First-principles data

formula	symmetry	case	expt.	theory	remark	result
CaTi4O8	R-3m	N substituting for O (site 2 of 2), 12.5% N	-	r2SCAN	-	DOS within ~0.4 eV of E_F 0.420 states/eV per atom
A15 Cr3Rh	-	-	-	PBEsol	-	DOS within ~0.4 eV of E_F 1.417 states/eV per atom
Sn1 Ti2	No. 194	substitutional zirconium impurity at the titanium site (14-fold site), on 1 of 24 sublattice sites	-	r2SCAN+SOC	-	DOS within ~0.4 eV of E_F 0.769 states/eV per atom
ordered Sn0.375Ge0.625	No. 8	neutral germanium vacancy defect (site 4 of 5), 32-atom host supercell	-	WC	-	DOS within ~0.4 eV of E_F 0.205 states/eV per atom
C5 N1 Si5 W1	No. 1	well-separated dopants	-	r2SCAN	-	DOS within ~0.4 eV of E_F 0.422 states/eV per atom
niobium hemicarbide	No. 164	-	-	optB86b-vdW	-	DOS within ~0.4 eV of E_F 0.508 states/eV per atom
Ge6 Ta2 W1	No. 21	substitutional bismuth impurity at the germanium site (next to 5 Ge, 2 Ta and 3 W), on 1 of 24 sublattice sites	-	HSEsol	-	DOS within ~0.4 eV of E_F 0.267 states/eV per atom
La2BiO2	I4/mmm	Y substituting for Bi, 1 in 5	-	SG4	-	DOS within ~0.4 eV of E_F 0.222 states/eV per atom
Ir1 O1 Ti3	No. 140	neutral titanium vacancy defect (14-fold site), 30-atom host supercell	-	optPBE-vdW	-	DOS within ~0.4 eV of E_F 0.793 states/eV per atom
alpha-tin(II) oxide	No. 129	substitutional germanium impurity at the tin site, on 1 of 16 sublattice sites	-	AM05	-	DOS within ~0.4 eV of E_F 0.056 states/eV per atom
Heusler NbCo2Al	No. 225	-	ordered moment = 0.67 μB (for Co)	LDA	-	DOS within ~0.4 eV of E_F 0.802 states/eV per atom; spin polarization near E_F 0.28 %; maximum atom-resolved spin moment 0.749 Bohr magnetons
Pd1 Sb4 Si2 Ti8	No. 5	neutral silicon vacancy defect, 30-atom host supercell	-	r2SCAN	-	DOS within ~0.4 eV of E_F 0.927 states/eV per atom
Al1 Nb8	No. 69	substitutional zirconium impurity at the niobium site (next to 2 Al and 12 Nb), with 12.5% zirconium	-	HSE06	-	DOS within ~0.4 eV of E_F 0.830 states/eV per atom
Bi1 Nb2 Pd9	No. 123	substitutional scandium impurity at the niobium site, on 1 of 4 sublattice sites	-	PBEsol	-	DOS within ~0.4 eV of E_F 0.560 states/eV per atom
A15 niobium-three-tin	No. 223	substitutional tantalum impurity at the niobium site, on 1 of 24 sublattice sites	-	r2SCAN	doubtful: the cells may differ in a second way, such as a distortion that only some of them made, so their differences needn't come from the stated change	DOS within ~0.4 eV of E_F 1.073 states/eV per atom
Ga1 Mg2	No. 189	substitutional lithium impurity at the magnesium site (next to 6 Ga and 6 Mg), on 1 of 24 sublattice sites	-	PBEsol	-	DOS within ~0.4 eV of E_F 0.395 states/eV per atom